Calculated properties

At the DFT-r2SCAN level, Co<sub>2</sub>ZrSb (Fm-3m, #225) shows a V/N of 15.5 Å3/atom.
At the DFT-r2SCAN level, monoclinic strontium metaniobate shows a V/N of 13.3 Å3/atom. As measured, it has a volume of 13.18 Å³/atom (diffraction).
According to DFT-PBE, Li<sub>14</sub>Al<sub>2</sub>Si<sub>3</sub> (R-3m, #166) has a V/N of 15.3 Å3/atom.
According to r2SCAN+U+rVV10, MnRuI6 (P312) has a V/N of 34.2 Å3/atom.